Simulation summary

We ran rev-vdW-DF2 on tetrachlorosilane (SiCl4) (space group #217) and found that its CBM effective mass is 0.69 m0.
When Mg3Gd2Co2 (space group #12) is calculated with MACE-MPA-0 (machine-learned potential), the bulk modulus B is 52 GPa.
When silicon dioxide (SiO2) (space group #14) (-1.5% biaxial strain in the (100) plane) is calculated with DD-RSH-CAM, the theoretical minimum direct energy gap is 10.96 eV. Measurements on unstrained SiO2 (P42/mnm) find an optical gap of 8.75 eV (single crystal, 290 K, optical absorption threshold).
We ran PBEsol on InGaMgO4 (space group #160) and found that its cell volume per atom is 11.7 A^3/atom.
We ran AM05 on Sc4AgZn2In (space group R-3m) (remark: doubtful: it includes the strain energy of another functional's geometry) and found that its heat of formation is -0.36 eV/atom.
When trizinc divanadate (Zn3V2O8) (space group #166) (+1% biaxial strain in the (0001) plane) is calculated with RS-DDH, the theoretical E_gap is 5.19 eV. When unstrained Zn3V2O8 (Cmce) is measured, the band gap is 2.96 eV (powder, UV-vis absorption edge with integrating sphere).
When LiZrPt2 (space group #123) is calculated with MACE-MPA-0 (machine-learned potential), the polycrystalline shear modulus in the Voigt-Reuss-Hill approximation is 44.31 GPa, the E_Hill is 120.8 GPa, the elastic constant C11 is 167.0 GPa, the elastic constant C12 is 135.0 GPa, the elastic constant C13 is 113.6 GPa and the elastic constant C33 is 282.2 GPa.
When Na4TeO5 (space group #79) (-0.5% biaxial strain in the (110) plane) is calculated with r2SCAN, the cell volume per atom is 12.5 A^3/atom. In experiments on unstrained Na4TeO5 (P-1), the volume is 11.88 Å³/atom (diffraction).
We ran PBEsol on Ta2MnPt9 (space group P4/mmm) (on the lattice of Zr2MnPt9) and found that its elastic constant C13 is 180.9 GPa, its elastic constant C33 is 343.4 GPa, its elastic constant C44 is 128.4 GPa, its max. atomic spin moment m_s is 4.175 μB, its Poisson's ratio (Hill) is 0.300 and its polycrystalline longitudinal elastic wave velocity v_l is 4.468 km s⁻¹.
We ran r2SCAN on ZrFeZn5 (space group #123) and found that its cell volume per atom is 16.1 A^3/atom.
When gray arsenic (-2.4% biaxial strain in the (0001) plane) is calculated with LDA (remark: doubtful: it relaxed to a cell whose proportions differ from the given one's by over 8%), the E(ε) − E(0) is 11.23 meV/atom and the mean biaxial stress (tension positive) is -3.385 GPa.
We ran LDA on Tl4HClBr2 (space group P2/m) and found that its cell volume per atom is 27.6 A^3/atom.
When SnGeSe3 (space group #162) is calculated with rev-vdW-DF2, the heat of formation is -0.30 eV/atom.
We ran HSE06 on Pd2Au3In2 (space group #12) and found that its heat of formation is -0.41 eV/atom.
We ran LDA on C2H6O6 (space group #14) (at 3 GPa) and found that its CBM effective mass is 3.88 m0.
We ran MACE-MPA-0+D3(BJ) (machine-learned potential) on carbon dioxide phase III and found that its relative total energy (P42/mnm phase taken as zero) is -0.65 meV/atom.
When L12 YPd3 is calculated with PBEsol, the cell volume per atom is 16.7 A^3/atom. In experiments on it, the volume is 16.83 Å³/atom (diffraction).
We ran optB88-vdW on MgLaYAl (space group #216) and found that its theoretical E_gap is 0.00 eV.
When Sr2SnH8 (space group #12) (-2% biaxial strain in the (001) plane) is calculated with r2SCAN, the cell volume per atom is 14.2 A^3/atom.
We ran r2SCAN on IrCo2Ni2Si10 (space group #160) and found that its theoretical E_gap is 0.00 eV.
When sulfurous dichloride (SOCl2) (space group #14) is calculated with HSE06+D3, the theoretical minimum direct energy gap is 5.144 eV.
When calcium monotelluride (CaTe) (space group #221) (at 1 GPa) is calculated with r2SCAN50, the theoretical E_gap is 2.43 eV. Measurements on CaTe (Fm-3m) at ambient pressure find an optical gap of 4.1 eV.
We ran r2SCAN on CsNa2TaSe3O (space group #8) and found that its CBM effective mass is 1.53 m0.
We ran r2SCAN+rVV10 on PtNb2Se6 (space group C2/m) (at 2 GPa) and found that its cell volume per atom is 21.2 A^3/atom.
We ran EV93 on FeRh3Al2 (space group #123) (-2.4% biaxial strain in the (001) plane) and found that its net magnetization is 0.67 μ_B/atom.
When ScInSe2O8 (space group #164) is calculated with r2SCAN, the cell volume per atom is 17.1 A^3/atom.
We ran MACE-MPA-0 (machine-learned potential) on WGaP (space group C2) (remark: without LO-TO splitting) and found that its maximum zone-center phonon frequency (no LO-TO splitting) is 316 cm-1.
We ran r2SCAN on CaSiOSe2 (space group #19) and found that its heat of formation is -1.96 eV/atom.
When Zr2Sn (space group Pnma) is calculated with PET-MAD-S 1.6 (machine-learned potential), the Debye temperature from elastic wave velocities is 293.4 K.
We ran PBEsol on Pb3MoO6 (space group #12) (-2% biaxial strain in the (001) plane) and found that its hole conductivity effective mass (directional harmonic mean) is 0.554 m0, its median optical transition energy is 3.965 eV, its E(ε) − E(0) is 4.717 meV/atom and its mean biaxial stress (tension positive) is -2.432 GPa.
We ran PBEsol on Pt5Ag4 (space group #87) and found that its cell volume per atom is 15.7 A^3/atom.
When VCo3 (space group P63/mmc) (+3% biaxial strain in the (0001) plane, other dimensions held) is calculated with HSE06, the average DOS within approximately ±0.4 eV of the Fermi level is 0.361 states/eV per atom.